First-principles data

According to PET-OMat-S (machine-learned potential), Ga2GeTe (I-42d) (+2% biaxial strain in the (001) plane) has a frequency of the lowest Γ-point optical mode (negative values denote imaginary frequencies) of 54.29 cm-1.
According to DFT (PBEsol), Pd2HfMg (Fm-3m) (+1% biaxial strain in the (111) plane) has a frequency of the lowest Γ-point optical mode (negative values denote imaginary frequencies) of 95.68 cm-1.
At the HSE06 hybrid DFT level, RbBeP (P-6m2) shows a frequency of the lowest Γ-point optical mode (negative values denote imaginary frequencies) of 104.5 cm-1.
According to HISS, Hg2Cd3SeTe4 (R3m) (-0.8% biaxial strain in the (10-10) plane) has a mean atomic volume of 33.1 Å3/atom.
Measurements on AlH3 (R-3c) find an optical gap of 3.72 eV (powder, UV-vis diffuse reflectance absorption edge). According to rMGGAC, α-aluminum hydride has a calculated band-gap energy of 2.99 eV.
According to DFT (PBEsol), CsTlO2 (R-3m) (-0.75% biaxial strain in the (0001) plane) has a static relative permittivity of 16.5.
At the PBEsol+SOC level, Sn2CoI6 (C2/m) shows a largest local spin magnetic moment μ_spin of 2.245 Bohr magnetons and a max. abs. orbital moment on a single atom of 0.306 Bohr magnetons.
According to vdW-DF-cx, Sc3As2S (Immm) (-2% biaxial strain in the (100) plane) (remark: doubtful: the average over energy may be far from the value at the Fermi level itself, and can even change the other way) has a D(E) averaged from about 0.2 eV below to about 0.2 eV above EF of 0.302 states/eV per atom.
According to r2SCAN meta-GGA, chalcopyrite silver aluminum telluride (remark: without LO-TO splitting) has a highest phonon wavenumber at q = 0 (without LO–TO splitting) of 313 cm-1.
According to r2SCAN meta-GGA, Mo2Al (P-3m1) has a phonon-limited basal-plane resistivity at 300 K of 12.20 μΩ cm, a phonon contribution to the c-axis resistivity at 300 K of 18.70 μΩ cm, an EPC constant λ of 0.460 and an electron mean free path at 300 K of 7.644 nm.
At the r²SCAN+D3(BJ) level, Sc2S (P4/nmm) (+1.5% biaxial strain in the (100) plane, other dimensions held) shows a D(E) averaged from about 0.2 eV below to about 0.2 eV above EF of 0.715 states/eV per atom, a strain energy Es of 4.958 meV per atom and an avg. in-plane stress (+ = tension) of 2.525 GPa.
At the r2SCAN meta-GGA level, LuRu2P2 (I4/mmm) shows a D(E) averaged from about 0.2 eV below to about 0.2 eV above EF of 0.345 states/eV per atom, a VRH shear modulus G of 108.7 GPa, an E_VRH of 273.6 GPa, a C11 of 345.5 GPa, a C12 of 135.1 GPa and a C13 of 109.7 GPa.